Calculated properties

formula	space group	system	functional	remark	result	expt.
ZrTaC2	P4/mmm	-	PBEsol	-	DOS near E_F (about ±0.2 eV) 0.289 states/eV per atom	-
IrCuAl₄	#97	neutral vacancy on the Ir sublattice, calculated in a cell of 24 atoms	PBE	-	DOS near E_F (about ±0.4 eV) 0.384 states/eV per atom	-
hafnium monophosphide	#225	(001) slab, 13.1 Å slab	PBE	-	electron work function 3.7 eV	-
ordered Mg₀.₂Zn₀.₄Cd₀.₄O	#8	-	PBEsol	-	formation enthalpy -1.5 eV/atom	-
ordered NbSe₁.₂₅S₀.₇₅	-	2D form	GFN1-xTB (tight binding)	-	DOS near E_F (about ±0.4 eV) 1.015 states/eV per atom	-
Ni₃Al₄	#12	(001) slab, 9.0 Å slab	PBEsol	-	DOS near E_F (about ±0.2 eV) 0.553 states/eV per atom	-
ZnO	-	(110) film, about 9 Å thick, with Ni for the outermost Zn	LDA	-	calculated band-gap energy 0.0 eV	-
ordered Rb₀.₅K₀.₅AlF₄	#65	-	PET-MAD-S 1.6 (machine-learned potential)	-	V/N 13 Å³/atom	-
Zr₅Al₂C₃	#12	neutral B interstitial defect, calculated in a cell of 30 atoms	PBE	-	DOS near E_F (about ±0.4 eV) 0.298 states/eV per atom	-
CeSn₃	-	thin film exposing the (111) face, about 8 Å thick, with lanthanum in place of the outermost cerium	PBE	-	⟨d_NN⟩ 3.307 angstrom; thickness t measured between outermost atomic centres 5.654 angstrom; distance from a substituted site to the nearest host atom in the film 3.269 angstrom	-
TiNb3Ru6Al2	P-3m1	(10-10) surface, 3.8 Å film	PBEsol	-	electron work function 4.3 eV	-
Sn3SSe2	P-3m1	(10-10) surface, 14.4 Å film	PBEsol	-	surface energy per unit area 0.4 J/m^2	-
ordered W₀.₅Mo₀.₅PCl	#156	+2.25% biaxial strain in the (0001) plane	PBE+D3(BJ)	-	unit-cell parameter a 3.194 angstrom; lattice parameter c 12.22 angstrom	-
WRe	#65	Mn atom occupying a W lattice site, 25% Mn doping	r²SCAN	-	DOS near E_F (about ±0.4 eV) 0.669 states/eV per atom; DOS spin polarization near E_F 10.14 %; M_tot per cell 3.06 μ_B; largest on-site spin moment 3.188 μ_B	-
indium metal	-	thin film exposing the (001) face, about 7 Å thick, with tin in place of the outermost indium	optB86b-vdW	-	calculated band-gap energy 0.0 eV	-
ordered Sn₀.₂Si₀.₆Ge₀.₂C	#20	-	r²SCAN	doubtful	directionally averaged hole effective mass (harmonic mean) 0.488 m_e	-
ilmenite potassium metaantimonate	-	(11-20) slab, 11.0 Å slab	PBE+D3(BJ)	-	calculated band-gap energy 2.2 eV	-
ordered Mg₂.₅Zn₀.₅Al	#38	-	PBEsol	-	DOS near E_F (about ±0.4 eV) 0.398 states/eV per atom	-
Ba₂HF₃	#160	(11-20) slab, 6.6 Å slab	PBEsol	-	distance between the top and bottom atomic planes of the slab 4.523 angstrom; min. internuclear distance 2.561 angstrom	-
iridium(IV) oxide	#136	neutral native O interstitial, calculated in a cell of 24 atoms	PBEsol	-	DOS near E_F (about ±0.4 eV) 0.449 states/eV per atom	-
CrVO4	I41md	-	PBE	-	V/N 10 Å³/atom	CrVO4 (Cmcm): volume 11.38 Å³/atom (diffraction)
ordered InP₀.₆As₀.₄	#119	-	PBEsol	-	lowest ω_opt(Γ) (< 0 if imaginary) 32.70 1/cm	-
WZ aluminium arsenide	-	neutral vacancy on the As sublattice, calculated in a cell of 72 atoms	PBEsol	doubtful	M_tot per cell 0.500 μ_B; largest on-site spin moment 0.032 μ_B	-
titanium monoaluminide	#129	(100) slab, 8.4 Å slab	LDA	-	electron work function 4.0 eV	-